Calculated properties

AgLi (No. 187)
functional: DFT-PBEsol
volume: 15.8 Å³/atom
expt.: AgLi (Pm-3m): volume 15.90 Å³/atom (diffraction)

wurtzite InN, +4.5% isotropic strain within the (0001) plane
functional: GFN1-xTB (tight binding)
volume: 18.4 Å³/atom
expt.: unstrained InN (P63mc): volume 15.39 Å³/atom (diffraction)

C15 Zn2Hf
functional: DFT-PBEsol
density of states within about 0.2 eV of the Fermi level: 1.124 states/eV per atom
Drude plasma energy (mean over directions): 3.937 eV
resistivity times mean free path, ρλ (mean over directions): 9.336 10⁻¹⁶ Ω m²

B2 LuMg (Pm-3m)
functional: optB88-vdW
density of states within about 0.2 eV of the Fermi level: 1.175 states/eV per atom
mean Fermi velocity: 3.511 10⁵ m/s

wurtzite ZnO (No. 186), under uniaxial strain of +0.75% in the [0001] direction
functional: DFT-PBEsol
volume: 11.8 Å³/atom
expt.: unstrained ZnO (P63mc): volume 11.90 Å³/atom (293 K, diffraction)

NbTiC2 (No. 123)
functional: DFT-PBEsol
elastic constant C13: 122.4 GPa
elastic constant C33: 644.8 GPa
elastic constant C44: 185.2 GPa
Poisson's ratio (Hill average): 0.209
longitudinal speed of sound in a polycrystal: 9.434 km/s
transverse speed of sound in a polycrystal: 5.719 km/s

Ti3BPb (Pm-3m)
functional: PET-OMAD-S (machine-learned potential)
shear modulus (Hill average): 68.93 GPa
Young's modulus (Hill average): 174.3 GPa
elastic constant C11: 256.5 GPa
elastic constant C12: 56.96 GPa
elastic constant C44: 53.61 GPa
Poisson's ratio (Hill average): 0.265

TaRuN (P4/nmm)
functional: DFT-PBEsol
resistivity times mean free path, ρλ (in the basal plane): 6.659 10⁻¹⁶ Ω m²
resistivity times mean free path, ρλ (along c): 25.00 10⁻¹⁶ Ω m²
Poisson's ratio (Hill average): 0.274
longitudinal speed of sound in a polycrystal: 6.271 km/s
transverse speed of sound in a polycrystal: 3.497 km/s
elastic Debye temperature: 509.6 K

SnCs2I6 double perovskite
functional: DFT (r2SCAN)
Poisson's ratio (Hill average): 0.273
longitudinal speed of sound in a polycrystal: 1.949 km/s
transverse speed of sound in a polycrystal: 1.089 km/s
elastic Debye temperature: 100.7 K

rock-salt LaS (Fm-3m), -2.4% biaxial strain in the (001) plane
functional: DFT-PBEsol
volume: 23.4 Å³/atom
expt.: unstrained LaS (Fm-3m): volume 24.24 Å³/atom (diffraction)

LaAuSn (P63mc)
functional: vdW-DF-C09
remark: doubtful
density of states within about 0.2 eV of the Fermi level: 0.125 states/eV per atom

rocksalt ZrC, +1.5% isotropic strain within the (001) plane
functional: PBEsol+SOC
density of states within about 0.2 eV of the Fermi level: 0.151 states/eV per atom
mean Fermi velocity: 5.355 10⁵ m/s

ScInN2 (R3m)
functional: DFT-PBEsol
calculated smallest direct gap: 1.361 eV

K2Te (No. 225), under uniaxial strain of -1% in the [001] direction
functional: WC
volume: 44.4 Å³/atom
expt.: unstrained K2Te (Fm-3m): volume 46.50 Å³/atom (diffraction)

VN (No. 189)
functional: DFT-PBE
calculated band gap: 0.00 eV
expt.: VN (NaCl type, Fm-3m): band gap 0 eV (a metal, no gap)

SbCuS2 (P3m1)
functional: DFT-PBEsol
bulk modulus: 82 GPa
expt.: SbCuS2 (Pnma): bulk modulus 49 GPa (single crystal, synchrotron single-crystal XRD in neon)